hexagonal CrH [P63/mmc] / HSE06+D3 (remark: in its own antiferromagnetic order) / net moment 0.00 μB/atom
cubic FLi [Fm3̄m], structure from r2SCAN relaxation / RPA / energy of formation -3.16 eV/atom; vs lab value: formation enthalpy -616 kJ/mol, or -3.192 eV/atom (298 K)
perovskite GeO₃Sr / r2SCANh / volume 10.9 Å³/atom; vs lab value: GeO3Sr (C2/c): volume 15.91 Å³/atom (293 K, diffraction)
orthorhombic FeTe₂ / r2SCAN0 / lattice constant a 5.561 Å / lattice constant b 6.459 Å / lattice constant c 4.086 Å; vs lab value: a = 5.29, b = 6.27, c = 3.86 Å (on the paper's own axes)
Pd2ZrSn [Fm-3m] / HSE06+D3 / lattice constant a 6.476 Å; vs lab value: a = 6.561 Å (cubic MnCu2Al-type full Heusler, 300 K, powder XRD)
blythite (Mn₅O₁₂Si₃) / HSEsol (remark: in the listed cell's axes, as a mean over any domains of the calculated C2/c structure) / elastic constant C11 254 GPa / elastic constant C12 115 GPa / elastic constant C13 115 GPa / elastic constant C33 254 GPa / elastic constant C44 60.6 GPa / elastic constant C66 60.6 GPa
Lu [P63/mmc] / SCAN / net moment 0.36 μB/atom
cubic Mg₂Pb [Fm3̄m] / SCAN / longitudinal speed of sound 3.89 km/s / transverse speed of sound 2.35 km/s / Debye temperature 260 K; vs lab value: Debye temperature 244 K
rhombohedral Sb₂Te₃ [R3̄m] / OFR2 / longitudinal speed of sound 2.56 km/s / transverse speed of sound 1.53 km/s / Debye temperature 149 K; vs lab value: longitudinal speed of sound 2900 m/s (bulk reference value), transverse speed of sound 1.75 km/s (polycrystal, 300 K, resonant ultrasound), Debye temperature 160 K (trigonal, 80 K)
sphalerite (SZn), after r2SCAN+rVV10 structural relaxation / r2SCAN meta-GGA / electronic permittivity 5.43; vs lab value: electronic permittivity 5.14 (zincblende)
PbFCl-type ClFSr / DFT (PBE) / lattice constant a 4.166 Å / lattice constant c 7.055 Å; vs lab value: a = 4.126 Å (PbFCl type)
B2 MgY [Pm3̄m] / HSE06+D3 / bulk modulus 47 GPa; vs lab value: bulk modulus 42 GPa (Voigt average from measured stiffnesses)